| formula | space group | case | method | remark | result | experiment |
|---|---|---|---|---|---|---|
| tetragonal NbSiSe | P4/nmm | neutral V_Se center, 48-atom supercell, elemental reference states | HSE06+D3(BJ) | doubtful: it includes the strain energy of another functional's geometry | defect formation energy 3.69 eV | - |
| NiAu5In4 | C2/m | - | DFT (r2SCAN) | - | enthalpy of formation -0.20 eV/atom | - |
| rhombohedral Ga4InNAs4 | R3m | (11-20) slab, 7.8-Å-thick slab | DFT (PBEsol) | - | computed energy gap 0.88 eV | - |
| tetragonal Al5TaTi4 | P4/mmm | (110) slab, 7.9-Å-thick slab | EV93 | - | electron work function 3.72 eV | - |
| tetragonal Lu2MgGe2 | P4/mbm | (100) slab, 10.6-Å-thick slab | BEEF-vdW | - | computed energy gap 0.00 eV | - |
| tetragonal MoWTa6 | I4/mmm | - | DFT (PBEsol) | without LO-TO splitting | maximum zone-center phonon frequency (no LO-TO splitting) 212 cm-1 | - |
| SrMg5Bi4 | P-3m1 | neutral Mg-on-Sr antisite, 40-atom cell, from the pure elements | DFT (r2SCAN) | - | defect formation energy 2.47 eV | - |
| orthorhombic Ir2NbYSb2 | Pmn21 | - | DFT (PBEsol) | - | reciprocal of the direction-averaged inverse hole effective mass 0.556 m₀; G_H 65.95 GPa; Hill-averaged Young's modulus 172.0 GPa; Poisson's ratio (Hill) 0.304; v_L (polycrystal) 4.691 km s⁻¹ | - |
| K2ScRuO6 | Fm-3m | Ba substituting for K, 1 in 8 | hybrid DFT (HSE06) | doubtful: it includes the strain energy of another functional's geometry | substitution energy -4.20 eV | - |
| rhombohedral PdY2Se | R-3m | Te_Se center, on 1 of 7 sublattice sites | DFT (PBEsol) | - | electronic DOS in a window of about ±0.4 eV centered on the Fermi energy 0.637 states/eV per atom | - |
| tetragonal In2Ir | I4/mcm | (101) slab, 10.7-Å-thick slab | DFT (r2SCAN) | - | electron work function 4.38 eV | - |
| trigonal SnPdAuAg | P3m1 | - | TM | doubtful: it includes the strain energy of another functional's geometry | enthalpy of formation -0.10 eV/atom | - |
| Ba2Nb5O9 | P4/mmm | Ca substituting for Ba, 1 in 4 | hybrid DFT (HSE06) | - | substitution energy 0.82 eV | - |
| tetragonal Fe2Ba2OSe2F2 | I4/mmm | - | DFT (PBEsol) | - | lattice parameter along the a axis 4.109 Å; c lattice constant 19.50 Å; ρ_calc 6.033 g/cm^3; average nearest-neighbour interatomic distance 2.432 Å; minimum interatomic distance 2.055 Å | a = 4.195, c = 19.522 Å (293 K, diffraction) |
| monoclinic Ga6N3As2Sb | Cm | Fe_Ga center (site 4 of 6), on 1 of 18 sublattice sites | DFT (PBEsol) | - | lattice parameter along the a axis 12.03 Å; b-axis length 3.536 Å; c lattice constant 10.47 Å; average bond length at the dopant site (2 nearest neighbors) 2.030 Å; change in cell volume per atom -1.437 % | - |
| tetragonal AlNiScN | P4/nmm | (100) slab, 9.9-Å-thick slab | DFT (r2SCAN) | - | average nearest-neighbour interatomic distance 2.066 Å; vertical distance between the film's topmost and bottommost nuclei 9.007 Å; minimum interatomic distance 1.861 Å | - |